Simulation summary

compound & space group & case & experiment & functional & total magnetic moment per atom [μ_B/atom] \\
\hline
Ba2CuMnF9 & P21 & - & - & PBE+U & 0.2 \\
Fe$_{2}$PCl & - & isolated sheet & - & GGA-PBEsol & 1.1 \\
orthorhombic CdV$_{2}$N$_{2}$O$_{10}$ & No. 43 & - & - & PBE+U & 0.1 \\
L10 NiFe & - & (001)-plane biaxial strain: +2% & unstrained Fe0.5Ni0.5 (alloy, Fm-3m): saturation moment per atom 1.65 μB (magnetisation) & GGA-PBEsol & 1.6 \\
rhombohedral Sr$_{3}$Mn$_{2}$O$_{8}$ & No. 166 & in the Ba$_{3}$Mn$_{2}$O$_{8}$ lattice & - & PBEsol+U & 0.3 \\
CdCu3O4 & P3m1 & - & - & PBE+U & 0.4 \\
monoclinic Li$_{4}$Co$_{3}$OF$_{8}$ & No. 8 & - & - & r2SCAN+rVV10 & 0.6 \\
LaEuP2O8 & I-4m2 & +2% biaxial strain in the (110) plane & - & GGA-PBEsol & 0.5 \\
hexagonal MoVP$_{2}$I$_{2}$ & No. 187 & - & - & rev-vdW-DF2 & 0.4 \\
triclinic Ba$_{2}$Mn$_{7}$F$_{18}$ & No. 2 & - & - & PBE+U & 0.2 \\
SrMn3Cr4O12 & Im-3 & - & - & PBE+U & 1.1 \\
rhombohedral MgCr$_{4}$Te$_{8}$ & No. 166 & - & - & r²SCAN & 0.8 \\
HfVO4 & P21 & - & - & GGA-PBEsol & 0.2 \\
tetragonal Ag$_{2}$GaVTe$_{4}$ & No. 82 & - & - & BLYP & 0.2 \\
monoclinic IrCo$_{5}$ & No. 12 & +1.5% strain along [100], no Poisson relaxation & - & GGA-PBEsol & 1.4 \\
trigonal FeCoNi & No. 156 & +1.2% shear deformation between [0001] and [1-100] & unstrained Fe0.3333Co0.3333Ni0.3333 (alloy, Fm-3m): saturation moment per atom 1.7 μB (5 K, SQUID magnetometry) & GGA-PBE & 1.6 \\